Calculated properties

Within r2SCAN, Cs₂PbMo₂O₈ in P-3m1 is found to have an average volume per atom of 20.6 Å³/atom. As measured, Cs2PbMo2O8 (C2/m) has a volume of 19.26 Å³/atom (296 K, diffraction).
Within HSEsol, K2PbCl6 in Fm-3m is found to have an E_form of -1.38 eV/atom.
Within r2SCAN, Mn₂Co₂IrSb in P-3m1 is found to have a max. atomic moment of 3.58 μB, a saturation magnetic polarisation Js of 1.42 T, a Fermi-level spin polarization magnitude of 100 % and an energy change from FM to the most stable non-FM ordering of 90.9 meV per magnetic atom.
Within r2SCAN+U, Sr2MnFeO6 in Fm-3m is found to have an E_form of -2.37 eV/atom.
Within HSE06, K2AuI in Fm-3m is found to have a calculated direct gap Eg^dir of 2.95 eV.
Within HSE06, CaTiF6 in Imma is found to have a calculated direct gap Eg^dir of 5.02 eV.
Within GW (G₀W₀@r2SCAN), cubic sodium tetraselenophosphate is found to have a calculated bandgap of 2.96 eV.
Cm2Mn2Ga in Immm was studied in r2SCAN, where its E_form equals -0.20 eV/atom.
LaPd₂Sb₂ in P4/nmm was studied in r2SCAN, where its D_calc equals 8.61 g/cm³, its energy above the convex hull of competing phases equals -18 meV per atom, its cohesive energy equals 4.40 eV/atom and its total density of states (TDOS) at EF equals 0.35 per eV per atom.
L-SbOF in Pnma was studied in r2SCAN+D4, where its E_form equals -1.93 eV/atom.
arsenic trioxide (As₂O₃) in P4₂/nmc was studied in r2SCAN+D4, where its magnetic moment equals 0.00 Bohr magnetons per atom.
Within r2SCAN, Co21Ir2B6 in Fm-3m (remark: the crystal is unstable) is found to have an energy released in the reaction with solid sulfur of 1.08 eV per S atom.
Within r2SCAN+rVV10, Zr3MnN in Cmcm is found to have a magnetic moment of 0.00 Bohr magnetons per atom.
LaCoSn in Pnma (spin-restricted) was studied in PBE, where its modulus of rigidity equals 35 GPa and its elastic modulus equals 91 GPa.
KCuTe in P6₃/mmc was studied in HSE06, where its calculated bandgap equals 1.66 eV.
lithium barium phosphate (LiBaPO₄) in P31c was studied in HSE06, where its calculated direct gap Eg^dir equals 6.37 eV.
Tl₂AgGaF₆ in Fm-3m was studied in an optimally tuned hybrid (PBE-based), where its tuned short-range Fock exchange fraction α equals 46.6 % and its spread of the Wannier function used for tuning equals 0.85 Å².
LaZrSbO₆ in P6₃22 was studied in r2SCAN, where its D_calc equals 5.66 g/cm³, its energy above the convex hull of competing phases equals 56 meV per atom and its cohesive energy equals 6.16 eV/atom.
Within r2SCAN+D4, niobium dioxide (NbO₂) in P2₁/c is found to have an average volume per atom of 11.7 Å³/atom. Experiment gives NbO2 (I41/a) a volume of 11.59 Å³/atom (diffraction).
CsFe₃O₄ in I-42d was studied in r2SCAN+U, where its max. atomic moment equals 3.70 μB, its saturation magnetic polarisation Js equals 0.00 T and its energy change from FM to the most stable non-FM ordering equals -158 meV per magnetic atom.
Within r2SCAN, InCr₂TaO₈ in Imm2 is found to have an E_form of -2.29 eV/atom.
Within r2SCAN, lithium iron nitride (Li₃FeN₂) in Ibam is found to have a max. atomic moment of 2.97 μB, a saturation magnetic polarisation Js of 0.00 T and an energy change from FM to the most stable non-FM ordering of -741 meV per magnetic atom.
Within r2SCAN, Ce₃B₂N₄ in Immm (spin-restricted) is found to have an E_form of -1.54 eV/atom.
Within r2SCAN, Cs₄Ni₃IrO₈ in C2/m is found to have an E_form of -1.26 eV/atom.